Computed values

1. Ba2TeF2 (I4/mmm), at 300 kelvin: r2SCAN+rVV10 lattice thermal conductivity 4.1 W/(m K), isotopically pure lattice thermal conductivity 4.2 W/(m K), lattice thermal conductivity in 100 nm grains 2.9 W/(m K), lattice thermal diffusivity 2.8 mm²/s, isochoric heat capacity 1.49 MJ/(m³ K), heat capacity weighted anharmonic linewidth percent of frequency 1.7
2. TiV2Se4 (C2/m), at 300 kelvin: r²SCAN lattice thermal conductivity 5.8 W/(m K), isotopically pure lattice thermal conductivity 5.9 W/(m K), lattice thermal conductivity in 100 nm grains 4.0 W/(m K), lattice thermal diffusivity 3.0 mm²/s, isochoric heat capacity 1.96 MJ/(m³ K), heat capacity weighted anharmonic linewidth percent of frequency 1.1
3. Fe5O8 (C2/m), at 600 kelvin: r2SCAN+U lattice thermal conductivity 3.4 W/(m K), isotopically pure lattice thermal conductivity 3.4 W/(m K), lattice thermal conductivity in 100 nm grains 2.9 W/(m K), lattice thermal diffusivity 0.95 mm²/s, isochoric heat capacity 3.56 MJ/(m³ K), heat capacity weighted anharmonic linewidth percent of frequency 5.6
4. Ba3In2As4 (C2/m), at 300 kelvin: r2SCAN+rVV10 lattice thermal conductivity 1.5 W/(m K), isotopically pure lattice thermal conductivity 1.5 W/(m K), lattice thermal conductivity in 100 nm grains 1.2 W/(m K), lattice thermal diffusivity 1.2 mm²/s, isochoric heat capacity 1.29 MJ/(m³ K), heat capacity weighted anharmonic linewidth percent of frequency 1.8
5. Cs2NaFeF6 (Fm-3m), at 300 kelvin: r2SCAN+U lattice thermal conductivity 1.7 W/(m K), isotopically pure lattice thermal conductivity 1.7 W/(m K), lattice thermal conductivity in 100 nm grains 1.3 W/(m K), lattice thermal diffusivity 0.76 mm²/s, isochoric heat capacity 2.25 MJ/(m³ K), heat capacity weighted anharmonic linewidth percent of frequency 4.8
6. Bi2W3O10(TeO3)2 (C2/c), at 300 K: r²SCAN lattice thermal conductivity (a) 1.2 W/(m K), lattice thermal conductivity (b) 1.3 W/(m K), lattice thermal conductivity (c) 1.1 W/(m K)
7. Mg2V3O8 (C2/m), at 300 kelvin: r2SCAN+U lattice thermal conductivity 6.7 W/(m K), isotopically pure lattice thermal conductivity 6.8 W/(m K), lattice thermal conductivity in 100 nm grains 4.8 W/(m K), lattice thermal diffusivity 2.3 mm²/s, isochoric heat capacity 2.90 MJ/(m³ K), heat capacity weighted anharmonic linewidth percent of frequency 2.9
8. Sr2GaSiP (P2_1/m), at 600 kelvin: r2SCAN+rVV10 lattice thermal conductivity (a) 1.0 W/(m K), lattice thermal conductivity (b) 2.5 W/(m K), lattice thermal conductivity (c) 0.95 W/(m K)
9. skutterudite CoAs3, at 300 kelvin: r²SCAN lattice thermal conductivity 24 W/(m K), isotopically pure lattice thermal conductivity 24 W/(m K), lattice thermal conductivity in 100 nm grains 10 W/(m K), lattice thermal diffusivity 11 mm²/s, isochoric heat capacity 2.19 MJ/(m³ K), heat capacity weighted anharmonic linewidth percent of frequency 0.23; vs lab value: thermal conductivity = 14 W/(m K) (skutterudite, lattice part, approximate)
10. Sr2AgSbO6 (P21/c), at 300 K: r²SCAN lattice thermal conductivity (a) 5.2 W/(m K), lattice thermal conductivity (b) 4.4 W/(m K), lattice thermal conductivity (c) 4.0 W/(m K)
11. Li8NbO6 (P-1), at 300 K: r²SCAN lattice thermal conductivity 4.2 W/(m K), isotopically pure lattice thermal conductivity 4.2 W/(m K), lattice thermal conductivity in 100 nm grains 3.4 W/(m K), lattice thermal diffusivity 1.2 mm²/s, isochoric heat capacity 3.46 MJ/(m³ K), heat capacity weighted anharmonic linewidth percent of frequency 4.9
12. orthorhombic antiperovskite Ca3SiO (Pnma), at 600 kelvin: r²SCAN lattice thermal conductivity (a) 1.8 W/(m K), lattice thermal conductivity (b) 1.8 W/(m K), lattice thermal conductivity (c) 1.9 W/(m K)
13. MgZn3Se4 (P-43m), at 300 K: r²SCAN lattice thermal conductivity 13 W/(m K), isotopically pure lattice thermal conductivity 14 W/(m K), lattice thermal conductivity in 100 nm grains 6.4 W/(m K), lattice thermal diffusivity 7.9 mm²/s, isochoric heat capacity 1.65 MJ/(m³ K), heat capacity weighted anharmonic linewidth percent of frequency 0.78
14. Na3Mg2P5O16 (P2/c), at 300 kelvin: r²SCAN lattice thermal conductivity (a) 1.6 W/(m K), lattice thermal conductivity (b) 1.6 W/(m K), lattice thermal conductivity (c) 1.7 W/(m K)
15. Mg2NiO3 (Immm), at 600 kelvin: r2SCAN+U lattice thermal conductivity 14 W/(m K), isotopically pure lattice thermal conductivity 14 W/(m K), lattice thermal conductivity in 100 nm grains 8.3 W/(m K), lattice thermal diffusivity 3.4 mm²/s, isochoric heat capacity 4.17 MJ/(m³ K), heat capacity weighted anharmonic linewidth percent of frequency 2.4
16. Ac2Zr2O7 (Fd-3m), at 300 kelvin: r²SCAN lattice thermal conductivity 2.9 W/(m K), isotopically pure lattice thermal conductivity 2.9 W/(m K), lattice thermal conductivity in 100 nm grains 2.2 W/(m K), lattice thermal diffusivity 1.3 mm²/s, isochoric heat capacity 2.24 MJ/(m³ K), heat capacity weighted anharmonic linewidth percent of frequency 3.3
17. double perovskite NaLa2TaO6, at 300 kelvin: r²SCAN lattice thermal conductivity 2.1 W/(m K), isotopically pure lattice thermal conductivity 2.1 W/(m K), lattice thermal conductivity in 100 nm grains 1.6 W/(m K), lattice thermal diffusivity 0.86 mm²/s, isochoric heat capacity 2.43 MJ/(m³ K), heat capacity weighted anharmonic linewidth percent of frequency 4.1
18. BiCrSe3 (P2_1/m), at 300 kelvin: r2SCAN+rVV10 lattice thermal conductivity 4.5 W/(m K), isotopically pure lattice thermal conductivity 4.6 W/(m K), lattice thermal conductivity in 100 nm grains 2.4 W/(m K), lattice thermal diffusivity 2.9 mm²/s, isochoric heat capacity 1.58 MJ/(m³ K), heat capacity weighted anharmonic linewidth percent of frequency 1.1
19. antiperovskite Ca3SnO (Pm-3m), at 300 K: r²SCAN lattice thermal conductivity 7.0 W/(m K), isotopically pure lattice thermal conductivity 7.1 W/(m K), lattice thermal conductivity in 100 nm grains 5.2 W/(m K), lattice thermal diffusivity 4.1 mm²/s, isochoric heat capacity 1.71 MJ/(m³ K), heat capacity weighted anharmonic linewidth percent of frequency 1.5; vs lab value: Ca3SnO (Pm-3m): thermal conductivity = 1.7 W/(m K) (polycrystal, doped, 290 K, four-contact measurement)
20. CrGeVO6 (P4_2nm), at 600 kelvin: r2SCAN+U lattice thermal conductivity (a) 5.1 W/(m K), lattice thermal conductivity (b) 5.1 W/(m K), lattice thermal conductivity (c) 5.3 W/(m K)
21. AuF2 (Cmce), at 300 kelvin: r2SCAN+rVV10 lattice thermal conductivity 3.5 W/(m K), isotopically pure lattice thermal conductivity 3.5 W/(m K), lattice thermal conductivity in 100 nm grains 3.1 W/(m K), lattice thermal diffusivity 1.4 mm²/s, isochoric heat capacity 2.52 MJ/(m³ K), heat capacity weighted anharmonic linewidth percent of frequency 5.8
22. ZnScAlO4 (Imma), at 600 K: r²SCAN lattice thermal conductivity (a) 7.0 W/(m K), lattice thermal conductivity (b) 7.1 W/(m K), lattice thermal conductivity (c) 6.9 W/(m K)
23. Nb2FePtSn2 (I-42d), at 600 kelvin: r²SCAN lattice thermal conductivity 4.8 W/(m K), isotopically pure lattice thermal conductivity 4.8 W/(m K), lattice thermal conductivity in 100 nm grains 3.3 W/(m K), lattice thermal diffusivity 2.2 mm²/s, isochoric heat capacity 2.15 MJ/(m³ K), heat capacity weighted anharmonic linewidth percent of frequency 1.3
24. Sc2Te (Pnma), at 300 kelvin: r²SCAN (remark: metallic, and in good metals electrons carry most of the heat; the lattice part leaves out scattering by electrons, so may be too high) lattice thermal conductivity 2.1 W/(m K), isotopically pure lattice thermal conductivity 2.2 W/(m K), lattice thermal conductivity in 100 nm grains 1.5 W/(m K), lattice thermal diffusivity 1.3 mm²/s, isochoric heat capacity 1.66 MJ/(m³ K), heat capacity weighted anharmonic linewidth percent of frequency 1.4
25. Sr2AgBiO6 (P2_1/c), at 600 kelvin: r²SCAN lattice thermal conductivity (a) 2.7 W/(m K), lattice thermal conductivity (b) 2.5 W/(m K), lattice thermal conductivity (c) 2.0 W/(m K)
26. Th3P4-type Th3As4, at 300 kelvin: r2SCAN+rVV10 lattice thermal conductivity 3.8 W/(m K), isotopically pure lattice thermal conductivity 3.8 W/(m K), lattice thermal conductivity in 100 nm grains 2.6 W/(m K), lattice thermal diffusivity 2.4 mm²/s, isochoric heat capacity 1.60 MJ/(m³ K), heat capacity weighted anharmonic linewidth percent of frequency 0.62; vs lab value: thermal conductivity = 5.44 W/(m K)
27. HoBi2O4I (P4/mmm), at 300 K: r²SCAN lattice thermal conductivity (a) 7.7 W/(m K), lattice thermal conductivity (b) 7.7 W/(m K), lattice thermal conductivity (c) 1.3 W/(m K)
28. SrMg2Ga2N4 (Cm), at 300 kelvin: r²SCAN lattice thermal conductivity (a) 7.2 W/(m K), lattice thermal conductivity (b) 13 W/(m K), lattice thermal conductivity (c) 6.9 W/(m K)
29. margarosanite (Ca2PbSi3O9), at 600 kelvin: r²SCAN lattice thermal conductivity (a) 1.3 W/(m K), lattice thermal conductivity (b) 1.3 W/(m K), lattice thermal conductivity (c) 1.1 W/(m K)
30. ScTaO4 (Pnc2), at 300 kelvin: r²SCAN lattice thermal conductivity (a) 9.6 W/(m K), lattice thermal conductivity (b) 10 W/(m K), lattice thermal conductivity (c) 8.5 W/(m K)
31. ilmenite CdSnO3 (R-3), at 600 K: r²SCAN lattice thermal conductivity 3.9 W/(m K), isotopically pure lattice thermal conductivity 4.0 W/(m K), lattice thermal conductivity in 100 nm grains 2.8 W/(m K), lattice thermal diffusivity 1.3 mm²/s, isochoric heat capacity 2.99 MJ/(m³ K), heat capacity weighted anharmonic linewidth percent of frequency 3.8
32. InAl2Sb3 (Cc), at 300 kelvin: r2SCAN+rVV10 lattice thermal conductivity 15 W/(m K), isotopically pure lattice thermal conductivity 16 W/(m K), lattice thermal conductivity in 100 nm grains 4.7 W/(m K), lattice thermal diffusivity 12 mm²/s, isochoric heat capacity 1.25 MJ/(m³ K), heat capacity weighted anharmonic linewidth percent of frequency 0.44